MgPb2S4Sn (P2/m), -1.2% uniaxial strain along [100] by DFT (r2SCAN) => a-axis lattice constant 6.947 Å, cell parameter along the b axis 4.063 Å, unit-cell parameter c 7.126 Å, mass density 5.991 g/cm^3, average nearest-neighbor distance 2.796 Å, distance from magnesium to the closest atom in its first coordination shell 2.704 Å
IrO2 (P42/mnm), +1.5% uniaxial strain along [001] by DFT (r2SCAN) => a-axis lattice constant 4.465 Å, unit-cell parameter c 3.209 Å, mass density 11.64 g/cm^3, average nearest-neighbor distance 1.958 Å, distance from iridium to the closest atom in its first coordination shell 1.958 Å, longest Ir–X distance (X = first-shell neighbor) 2.004 Å [measured: unstrained IrO2 (C4 (rutile) type, P42/mnm): a = 4.5, c = 3.15 Å; unstrained IrO2 (tetragonal, P42/mnm): density = 11.66 g/cm³]
BiNbO4 (Cmc2_1), +1.5% uniaxial strain along [010] by DFT (r2SCAN) => a-axis lattice constant 3.906 Å, cell parameter along the b axis 15.33 Å, unit-cell parameter c 5.641 Å, mass density 7.195 g/cm^3, average nearest-neighbor distance 2.018 Å, distance from bismuth to the closest atom in its first coordination shell 2.263 Å [measured: unstrained BiNbO4 (phase not stated): density = 7.297 g/cm³ (from XRD lattice parameters)]
SnPbSeTe (Pmn21) by r2SCAN+rVV10 => a-axis lattice constant 4.367 Å, cell parameter along the b axis 12.06 Å, unit-cell parameter c 4.680 Å, mass density 7.173 g/cm^3, average nearest-neighbor distance 2.888 Å
YCuS2 (P-421m) by DFT (r2SCAN) => a-axis lattice constant 6.247 Å, unit-cell parameter c 4.205 Å, mass density 4.383 g/cm^3, average nearest-neighbor distance 2.495 Å
AlBi2Ga (R3m) by DFT (r2SCAN) => a-axis lattice constant 4.500 Å, unit-cell parameter c 22.02 Å, mass density 6.638 g/cm^3, average nearest-neighbor distance 2.752 Å
Ir3Mn (P4/mmm), +0.75% biaxial strain in the (110) plane by DFT (PBEsol) (remark: not the ground state) => a-axis lattice constant 3.778 Å, unit-cell parameter c 3.805 Å, mass density 19.31 g/cm^3, average nearest-neighbor distance 2.657 Å, distance from manganese to the closest atom in its first coordination shell 2.657 Å, longest Mn–X distance (X = first-shell neighbor) 2.686 Å
Pb3Se2Sn2Te3 (Imm2) by DFT (r2SCAN) => a-axis lattice constant 4.463 Å, cell parameter along the b axis 6.358 Å, unit-cell parameter c 22.40 Å, mass density 7.314 g/cm^3, average nearest-neighbor distance 3.105 Å
BeHgMg2S4 (R3m) by DFT (r2SCAN) => a-axis lattice constant 3.885 Å, unit-cell parameter c 39.11 Å, mass density 3.766 g/cm^3, average nearest-neighbor distance 2.331 Å
chalcopyrite N2SiZn, -1% biaxial strain in the (110) plane by DFT (r2SCAN) => a-axis lattice constant 4.433 Å, unit-cell parameter c 8.216 Å, mass density 4.999 g/cm^3, average nearest-neighbor distance 1.808 Å, distance from silicon to the closest atom in its first coordination shell 1.737 Å, longest Si–X distance (X = first-shell neighbor) 1.742 Å
MgO3Zn2 (I-4m2), at 8 GPa by DFT (r2SCAN) => a-axis lattice constant 3.191 Å, unit-cell parameter c 13.26 Å, mass density 4.995 g/cm^3, average nearest-neighbor distance 1.937 Å, distance from zinc to the closest atom in its first coordination shell 1.946 Å, longest Zn–X distance (X = first-shell neighbor) 1.949 Å
Mo2NbReSe8 (Pmm2) by r2SCAN+rVV10 => a-axis lattice constant 3.370 Å, cell parameter along the b axis 12.70 Å, unit-cell parameter c 5.789 Å, mass density 7.393 g/cm^3, average nearest-neighbor distance 2.527 Å, distance from niobium to the closest atom in its first coordination shell 2.568 Å
ScHfN (P-6m2) by DFT (r2SCAN) => a-axis lattice constant 3.163 Å, unit-cell parameter c 10.70 Å, mass density 8.509 g/cm^3, average nearest-neighbor distance 2.364 Å
Cu2GeS3 (Imm2), -1.5% uniaxial strain along [010] by DFT (r2SCAN) => a-axis lattice constant 3.750 Å, cell parameter along the b axis 10.94 Å, unit-cell parameter c 5.321 Å, mass density 4.503 g/cm^3, average nearest-neighbor distance 2.242 Å, distance from copper to the closest atom in its first coordination shell 2.269 Å [measured: unstrained Cu2GeS3 (cubic, F-43m): density = 4.45 g/cm³ (experimental, not X-ray)]
CdHg4SSe4 (I-4m2) by DFT (r2SCAN) => a-axis lattice constant 4.334 Å, unit-cell parameter c 30.54 Å, mass density 7.311 g/cm^3, average nearest-neighbor distance 2.640 Å
Ge2Hf6Ni (P-62m) by DFT (r2SCAN) => a-axis lattice constant 7.478 Å, unit-cell parameter c 3.519 Å, mass density 12.42 g/cm^3, average nearest-neighbor distance 2.732 Å, distance from hafnium to the closest atom in its first coordination shell 2.566 Å, longest Hf–X distance (X = first-shell neighbor) 3.519 Å
AsLaRu2Si (I4mm), at 4 GPa by DFT (r2SCAN) => a-axis lattice constant 4.194 Å, unit-cell parameter c 10.04 Å, mass density 8.350 g/cm^3, average nearest-neighbor distance 2.549 Å, distance from lanthanum to the closest atom in its first coordination shell 3.235 Å, longest La–X distance (X = first-shell neighbor) 4.194 Å
AgC4InN4 (P-43m), at 3 GPa by DFT (r2SCAN) => a-axis lattice constant 6.232 Å, mass density 2.242 g/cm^3, average nearest-neighbor distance 1.344 Å, distance from silver to the closest atom in its first coordination shell 2.141 Å, longest Ag–X distance (X = first-shell neighbor) 2.141 Å, volumetric change -7.761 %
NbW3 (P4/mmm) by DFT (r2SCAN) => a-axis lattice constant 4.518 Å, unit-cell parameter c 3.196 Å, mass density 16.41 g/cm^3, average nearest-neighbor distance 2.767 Å, average bond length from W to its 8 closest atoms 2.767 Å
LuTi2Co3 (P4/mmm) by DFT (r2SCAN) => a-axis lattice constant 3.062 Å, unit-cell parameter c 9.381 Å, mass density 8.450 g/cm^3, average nearest-neighbor distance 2.608 Å, average bond length from Lu to its 14 closest atoms 2.966 Å
Bi2Cs2O5 (P1) by DFT (PBEsol) => a-axis lattice constant 5.891 Å, cell parameter along the b axis 6.602 Å, unit-cell parameter c 6.885 Å, mass density 6.080 g/cm^3, average nearest-neighbor distance 2.272 Å, distance from cesium to the closest atom in its first coordination shell 2.869 Å
La3O6Y (P3m1) by hybrid DFT (HSE06) => a-axis lattice constant 3.857 Å, unit-cell parameter c 12.12 Å, mass density 6.395 g/cm^3, average nearest-neighbor distance 2.370 Å
Al4CuNiRh6 (I4/mmm) by DFT (r2SCAN) => a-axis lattice constant 4.197 Å, unit-cell parameter c 17.71 Å, mass density 9.025 g/cm^3, average nearest-neighbor distance 2.546 Å, distance from copper to the closest atom in its first coordination shell 2.570 Å, longest Cu–X distance (X = first-shell neighbor) 2.968 Å
CuInLa4 (P4/mmm) by DFT (PBEsol) (remark: doubtful: the k-mesh, or the interpolation on it, may be too coarse) => a-axis lattice constant 3.757 Å, unit-cell parameter c 12.16 Å
Ga2SrYZn2 (P-3m1) by DFT (r2SCAN) => a-axis lattice constant 4.457 Å, unit-cell parameter c 7.791 Å, mass density 5.535 g/cm^3, average nearest-neighbor distance 2.792 Å
AsB2P (P-4m2), at 16 GPa by DFT (r2SCAN) => a-axis lattice constant 3.199 Å, unit-cell parameter c 4.528 Å, mass density 4.570 g/cm^3, average nearest-neighbor distance 1.943 Å, distance from boron to the closest atom in its first coordination shell 1.926 Å, longest B–X distance (X = first-shell neighbor) 1.994 Å
Rb2NaAgTiSe4 (C222) by DFT (r2SCAN) => a-axis lattice constant 6.832 Å, cell parameter along the b axis 13.72 Å, unit-cell parameter c 6.075 Å, mass density 3.880 g/cm^3, average nearest-neighbor distance 2.751 Å, distance from selenium to the closest atom in its first coordination shell 2.415 Å
NaIrF6 (R-3) by DFT (r2SCAN) (remark: doubtful: two programs disagree under PBEsol) => a-axis lattice constant 5.181 Å, unit-cell parameter c 14.88 Å [measured: a = 5.37, c = 14.7 Å (powder XRD)]
MnTe4Zn3 (P-42m), -0.8% biaxial strain in the (110) plane by hybrid DFT (HSE06) => a-axis lattice constant 6.204 Å, unit-cell parameter c 6.157 Å, mass density 5.336 g/cm^3, average nearest-neighbor distance 2.667 Å, distance from zinc to the closest atom in its first coordination shell 2.659 Å, longest Zn–X distance (X = first-shell neighbor) 2.668 Å
Mn6N (P-31m), -1.6% biaxial strain in the (0001) plane by DFT (r2SCAN) => a-axis lattice constant 4.346 Å, unit-cell parameter c 4.120 Å, mass density 8.468 g/cm^3, average nearest-neighbor distance 1.847 Å, distance from nitrogen to the closest atom in its first coordination shell 1.847 Å, longest N–X distance (X = first-shell neighbor) 1.847 Å
La2PtTe (R-3m) by DFT (r2SCAN) => a-axis lattice constant 4.316 Å, unit-cell parameter c 23.25 Å, mass density 7.975 g/cm^3, average nearest-neighbor distance 3.079 Å
MnHgCl2 (C2/m), +2.4% biaxial strain in the (010) plane by DFT (PBEsol) => a-axis lattice constant 6.300 Å, cell parameter along the b axis 3.544 Å, mass density 5.097 g/cm^3, average nearest-neighbor distance 2.751 Å, distance from manganese to the closest atom in its first coordination shell 2.487 Å, longest Mn–X distance (X = first-shell neighbor) 2.523 Å